hexagonal close-packed Tb / optB88-vdW (remark: 4f moments left out) / spin moment of Tb: 0.00 μB; vs observed: ordered moment 9.5 μB (hcp, for Tb, neutron diffraction)
InSb2Se4Br in #12, on the r2SCAN+rVV10 structure / DD-RSH-CAM with spin-orbit coupling / computed least direct gap: 1.66 eV; vs observed: band gap 1.35 eV (UV-vis diffuse reflectance)
GaSb / r2SCAN+rVV10 / highest phonon at Γ with LO-TO splitting: 235 cm⁻¹ / LO phonon at Γ: 235 cm⁻¹; vs observed: zone-centre LO phonon 241 cm⁻¹ (zincblende)
Ba5Nb4O15 in P-3m1 / PBEsol / volume: 14.1 Å³/atom; vs observed: volume 14.28 Å³/atom (298 K, diffraction)
L12 UAl3 / LDA / volume: 18.3 Å³/atom; vs observed: volume 19.23 Å³/atom (diffraction)
alpha-USi2 / optB88-vdW / energy of formation: -0.26 eV/atom; vs observed: formation enthalpy -128.1 kJ/mol (tellurium reaction calorimetry)
Ag / AM05 / bulk modulus: 116 GPa; vs observed: bulk modulus 101 GPa (fcc, 298 K)
AgIO3 in #29, on the r2SCAN+rVV10 structure / r2SCAN0 / computed least direct gap: 4.93 eV; vs observed: band gap 3.4 eV (approximate value)
fluorite-type CoSi2 / PBEsol / longitudinal speed of sound: 7.62 km/s / transverse speed of sound: 3.83 km/s / Debye temperature: 548 K; vs observed: Debye temperature 520 K (calorimetric, low-temperature specific heat)
BaEr2ZnO5 in #62 / RPBE / electronic permittivity: 4.47
α-AlO(OH) / HSEsol / computed band gap: 7.90 eV
AlN / r2SCAN+rVV10 / lattice constant a: 3.103 Å / lattice constant c: 4.972 Å; vs observed: a = 3.112, c = 4.981 Å (wurtzite)